With GGA-PBE, we obtain for the (11-20) surface of PdTe2 (space group P-3m1) (6.1 Å film) a WF of 4.4 eV.

With GGA-PBE, we obtain for the (11-20) surface of CdHgZn3S5 (space group R3m) (7.8 Å film) (remark: doubtful: it includes the strain energy of another functional's geometry) a surface energy σ of 0.3 J/m2.

Calculations on the (001) surface of BaPtAs (space group P213) (10.1 Å film) with GGA-PBEsol yield a mean nearest-neighbor separation of 2.677 angstrom, a height difference between the highest and lowest nuclei in the film of 9.227 angstrom and a separation of the closest pair of atoms of 2.381 angstrom.

With PBE+D3(BJ), we obtain for a Sb-for-Te substitution in a sheet of GaTe (gallium monotelluride) (1 of 18 replaced) a WF of 5.1 eV.

Calculations on ordered In₀.₈Al₀.₂P₀.₆As₀.₄ (space group R3m) with HSE yield a theoretical smallest direct gap of 1.020 eV.

Calculations on MnSe (manganese monoselenide) (space group R3̄m) with GGA-PBEsol yield a max. atomic spin moment m_s of 4.082 μ_B.

In experiments on LiNbO3 (R3c), the shear modulus is 68 GPa, the Young's modulus is 170 GPa, the C11 is 203 GPa (single crystal), the C12 is 53 GPa (single crystal), the C13 is 75 GPa (single crystal) and the C33 is 245 GPa (trigonal, single crystal, 298 K). Calculations on ferroelectric lithium metaniobate with r²SCAN yield an isotropic shear modulus μ (Hill approximation) of 67.24 GPa, a VRH-averaged elastic modulus E of 169.2 GPa, a C11 of 206.6 GPa, a C12 of 61.66 GPa, a C13 of 68.75 GPa and a C33 of 240.8 GPa.

Measurements on bulk GeO2 (hexagonal, quartz type, P3121) find a band gap of 6.6 eV. Calculations on the α-quartz germanium(IV) oxide (0001) surface (space group P3₂21) (film thickness 7.6 Å) with HSE yield a theoretical smallest direct gap of 4.466 eV.

Calculations on the (111) surface of L12 MnPt3 (space group Pm-3m) (6.7 Å film) with GGA-PBE yield a WF of 5.3 eV.

With DFT-LDA, we obtain for N-melilite (N₄O₃Si₃Y₂) (remark: doubtful: it includes the strain energy of another functional's geometry) a formation enthalpy of -2.6 eV per atom.

Calculations on a Hg-for-In substitution (site 2 of 2) in AlIn₂P₃ (space group P3m1) (with 12.5% mercury) with GGA-PBE yield an a-axis lattice constant of 4.083 angstrom, a lattice parameter c of 10.13 angstrom, an avg. dopant–NN distance (4 neighbors) of 2.563 angstrom and a ΔV/V (per-atom volumes) of -0.370 %.

Calculations on the MnP-type palladium monosilicide (001) surface (film thickness 6.1 Å) with GGA-PBEsol yield an average DOS within approximately ±0.2 eV of the Fermi level of 0.455 states/eV per atom.

With GGA-PBEsol, we obtain for the COZr₂ (110) surface (space group P4/mmm) (film thickness 6.9 Å) a surface energy σ of 1.5 J/m2.

Calculations on the In₃Lu (111) surface (space group Pm3̄m) (film thickness 7.8 Å) with GGA-PBEsol yield a WF of 4.0 eV.

With GGA-PBE, we obtain for the NiPtSi₂ (010) surface (space group Pmc2₁) (film thickness 17.6 Å) a WF of 4.7 eV.

With GGA-PBEsol, we obtain for BaO₆SnSrTi (space group Pmmm) (remark: doubtful: the cell and its end members may not have kept one structure) a mixing enthalpy with respect to P4/mmm Ba₂SnTiO₆ and P4/mmm Sr₂SnTiO₆ of 2.721 meV/atom.

Calculations on an In-for-Sn substitution (site 2 of 2) in HgP₆Sn₃Zn₂ (space group P4̄m2) (1 of 6 replaced) with SevenNet-0+D3(BJ) (machine-learned potential) yield a ΔE_sub of 0.3 eV.

With GGA-PBE, we obtain for an Al-for-Co substitution in delafossite CoO₂Pd (space group R3̄m) (1 of 7 replaced) a ΔE_sub of -4.6 eV.

When SnSe (orthorhombic (GeS-type, Pnma)) is measured, the ionisation energy is 4.92 eV ((100) face, XPS secondary cut-off). Calculations on the NaCl-type stannous selenide (001) surface (film thickness 12.0 Å) with GGA-PBEsol yield an E_vac − E_VBM of 4.2 eV.

Calculations on neutral Co on the Al site (site 2 of 3) in Al₄CoCu₂Ir (space group Cmm2) (supercell size: 32 atoms, reference: pure elements) with MACE-MPA-0 (machine-learned potential) yield a formation energy of 1.8 eV.

Calculations on Sn substituting for Ga in InGa3Sb4 (space group P-43m) (1 in 12) with GGA-PBEsol (remark: doubtful) yield a ΔE_sub of 0.7 eV.

Calculations on the O₄TiV (100) surface (space group Cmmm) (film thickness 12.8 Å) with DFT-LDA yield a total magnetic moment per atom of 0.2 Bohr magnetons per atom.

Calculations on a nanosheet of ZrSe₂ (zirconium(IV) selenide) with WC yield a theoretical bandgap energy of 0.3 eV.

Calculations on Sb substituting for Ti in dolomite-type BaB2TiO6 (space group R-3) (1 in 4) with r²SCAN yield a ΔE_sub of 7.0 eV.